First-principles data

r2SCAN gives a freestanding sheet of NbSSe (+1% equibiaxial in-plane strain) (remark: doubtful) a WF of 6.00 eV. r2SCAN gives forsterite (Mg2SiO4) (Pnma) (+0.8% uniaxial strain along [100]) a maximum first-shell Si–neighbour separation r$_{max}$ of 1.660 Å and a strain averaged over the two transverse directions of -0.163 %. PBE predicts that ditantalum pentoxide (Ta$_2$O$_5$) (I4/mmm) (under an applied pressure of 1.5 GPa) has a cell volume per atom of 19.1 A^3/atom. Experimentally, Ta2O5 (Pmmm) at ambient pressure has a volume of 12.73 Å³/atom (diffraction). AM05 gives ordered Sn$_{0.25}$Si$_{0.75}$ (R3m) (uniaxial [11$\bar{2}$0] strain of +1.5%) a strain energy E$_s$ of 1.982 meV per atom and a uniaxial stress (tension positive) of 1.764 GPa. mBJ predicts that 6H-carborundum (P6$_3$mc) ((0001) plane strained biaxially by +0.8%) has a m$_h$* (harmonic average over directions) of 0.609 m0. In the lab, SiC (6H, P63mc) shows a hole mass of 1 m_e (p-type, Hall measurements). SevenNet-0 (machine-learned potential) gives Al$_2$GaScLu$_4$O$_{12}$ (R3) a cell volume per atom of 11.7 A^3/atom. GLLB-SC gives tetragonal perovskite barium metatitanate (uniaxial [100] strain of -1%) (remark: doubtful) a m$_h$* (harmonic average over directions) of 1.344 m0. MACE-MPA-0+D3(BJ) (machine-learned potential) gives MgSnS$_2$ (I4mm) (remark: without LO-TO splitting) an ω$_{max}$(Γ) of 320 1/cm. WC gives Sn$_5$PbBa$_4$O$_{15}$ (P4/mmm) a theoretical smallest direct gap of 0.778 eV. PBE+D3(BJ) predicts that MgH$_4$ZnO$_4$ (P2/m) ((100) plane strained biaxially by +1.2%) has a strain along the (100) plane normal of -0.615 %. PBE+U gives Gd2Ir3Ga9 (Cmcm) a largest local magnetic moment (spin contribution) of 6.920 Bohr magnetons. r²SCAN+D3(BJ)-ATM predicts that ZrHf$_2$GeO$_8$ (R3m) has a m$_h$* (harmonic average over directions) of 1.097 m0. PBEsol gives K2TaBiO6 (Fm-3m) a Voigt–Reuss–Hill shear modulus of 101.4 GPa, a VRH Young's modulus of 248.9 GPa, a second-order elastic constant C$_{11}$ of 348.4 GPa, a second-order elastic constant C$_{12}$ of 54.02 GPa and a second-order elastic constant C$_{44}$ of 78.71 GPa. r2SCAN predicts that tetragonal Ruddlesden-Popper Hf$_2$Sr$_3$O$_7$ has a cell volume per atom of 14.6 A^3/atom. PBE gives scandium orthoaluminate (ScAlO$_3$) (R3c) ((0001) plane strained biaxially by +2%) an a-axis lattice constant of 5.214 Å, a c of 13.14 Å, a mass per unit volume of 3.863 g/cc, an average nearest-neighbour interatomic distance of 1.951 Å, a distance from scandium to the closest atom in its first coordination shell of 2.104 Å and a maximum first-shell Sc–neighbour separation r$_{max}$ of 2.225 Å. Experimentally, unstrained ScAlO3 (perovskite, Pnma) has a density of 4.28 g/cm³. r2SCAN predicts that a sheet of SnPt2S2Te3Se has an a-axis lattice constant of 6.597 Å, a unit-cell edge length b of 6.606 Å, an average nearest-neighbour interatomic distance of 2.529 Å, a thickness t measured between outermost atomic centres of 3.219 Å, a distance from sulfur to the closest atom in its first coordination shell of 2.401 Å and a maximum first-shell S–neighbour separation r$_{max}$ of 2.586 Å.